DFT results

- MoP (space group P-6m2), uniaxial strain ∥ [11-20]: -1.5%: PET-OMAD-S (machine-learned potential) volume 14.0 Å³ per atom; vs observed: unstrained MoP (P-6m2): volume = 14.35 Å³/atom (diffraction)